LaCrOS2 [Pnma] by DFT (r2SCAN) -> net spin moment 0.60 μ_B/atom
LaB3O6 [P21] by DFT-PBE -> net spin moment 0.00 μ_B/atom
KCrSe2 (potassium chromium selenide) [R-3m] by DFT-PBE -> net spin moment 0.75 μ_B/atom [expt.: saturation moment per atom = 0.6825 μB (in a saturating field, 2 K, vibrating-sample magnetometry)]
Co8Ni12Al3B6 (cobalt nickel aluminum boride) [Fm-3m] by DFT-PBEsol -> net spin moment 0.00 μ_B/atom
double perovskite Ca3OsO6 by DFT (r2SCAN) -> net spin moment 0.00 μ_B/atom
Ba3Pd2O4Br2 [I4/mmm] by rev-vdW-DF2 -> net spin moment 0.00 μ_B/atom
antimony oxysulfide (Sb2OS2) [P21/c] by r²SCAN+D4 -> net spin moment 0.00 μ_B/atom
K2Cr3SbO8 [C2/m] by r²SCAN+U -> net spin moment 0.00 μ_B/atom
potassium fluoride (KF) [Pm-3m] by hybrid DFT (HSE06) -> net spin moment 0.00 μ_B/atom
Li2AgFeCl6 (lithium silver iron chloride) [R-3] by r²SCAN+U -> net spin moment 0.00 μ_B/atom
Pt4AlSi (platinum aluminum silicide) [P31m] by DFT (r2SCAN) -> net spin moment 0.00 μ_B/atom
intermetallic Gd6FeCuCd [Immm] by DFT (r2SCAN) -> net spin moment 5.16 μ_B/atom
LiFeTcI6 (lithium iron technetium iodide) [C2] by DFT (r2SCAN) -> net spin moment 0.00 μ_B/atom
NiThO3 (nickel thorium oxide) [Pm-3m] by r²SCAN+U+rVV10 -> net spin moment 0.00 μ_B/atom
TaS8 (tantalum sulfide) [P1] by r²SCAN+rVV10 -> net spin moment 0.00 μ_B/atom
maricite sodium iron phosphate by DFT (r2SCAN) -> net spin moment 0.00 μ_B/atom
Y2Ni3Si6 (yttrium nickel silicide) [Cmmm] by DFT (r2SCAN) -> net spin moment 0.00 μ_B/atom
Rb2SnI4Cl2 [I4/mmm] by DFT (r2SCAN) -> net spin moment 0.00 μ_B/atom
LiScC (lithium scandium carbide) [Pnma] by hybrid DFT (HSE06) -> net spin moment 0.00 μ_B/atom
KHgAs [P63/mmc] by hybrid DFT (HSE06) -> net spin moment 0.00 μ_B/atom
BaYCu2Ge2 [P-3m1] by DFT (r2SCAN) -> net spin moment 0.00 μ_B/atom
UCoC2 (uranium cobalt carbide) [P4/nmm] by DFT-PBE -> net spin moment 0.00 μ_B/atom
Mg2PtH (magnesium platinum hydride) [I4/mcm] by DFT-PBE -> net spin moment 0.00 μ_B/atom
Y2FeAl4Ge2 [I4/mmm] by DFT (r2SCAN) -> net spin moment 0.00 μ_B/atom